First-principles data

* Bi₅SbTe₉ (Cm), freestanding sheet, 1-layer-thick film: rVV10 electron affinity (EA) 4.63 eV
* WMoSe₂Te₂ (P-6m2), sulfur atom occupying a selenium lattice site (S_Se), on 1 of 8 sublattice sites: rev-vdW-DF2 substitution energy E_sub -0.49 eV
* tetragonal strontium titanium oxide(1 0 0) surface, 11.0 Å thick film: DFT-PBE (remark: doubtful: it includes the strain energy of another functional's geometry) surface energy γ 0.91 J m⁻²
* CoFe(1 1 0) surface (Cmme), 9.1 Å thick film: DFT-r2SCAN net spin moment 2.29 μB per atom
* inverse perovskite Ba₃PbO (Pm-3m): DFT (LDA) mean atomic volume 31.0 A^3/atom [expt.: volume = 32.54 Å³/atom (diffraction)]
* Ru₅Cu₂Al₇ (P4/mmm): DFT-PBEsol cell length a 3.018 Å, c lattice constant 20.16 Å
* palladium monoselenide (P6₃/mmc): DFT-PBEsol cell length a 3.822 Å, c lattice constant 5.639 Å, theoretical density 8.629 g cm⁻³, average nearest-neighbor distance 2.619 Å, Se–neighbour distance averaged over the 6 closest atoms 2.619 Å [expt.: PdSe (P42/m): density = 7.8 g/cm³]
* TaWSSe₃ (P3m1), neutral oxygen at an interstitial site (Oᵢ), 24-atom supercell, referenced to the pure elements: DFT-r2SCAN (remark: doubtful: it includes the strain energy of another functional's geometry) energy of formation -1.19 eV
* NaCl-type tin monoarsenide: MACE-MPA-0 (machine-learned potential) mean atomic volume 23.9 A^3/atom
* AlIn5As4Sb2 (C222): DFT-PBEsol ΔH_mix relative to In₃As₂Sb (I-4m2) and Al₃As₂Sb (I-4m2) -0.932 meV/atom
* half-Heusler MnPtSn (F-43m), Ir substituting for Pt, 25% Ir: PW91 DOS within ~0.4 eV of EF 0.636 states/eV per atom, spin polarisation near the Fermi level -21.13 %, total spin moment per cell 14.47 μB, largest local spin magnetic moment μ_spin 4.043 μB
* TiHfZrNbO₈ (Pmmm): rSCAN (remark: doubtful) DOS within ~0.4 eV of EF 0.244 states/eV per atom, spin polarisation near the Fermi level 39.62 %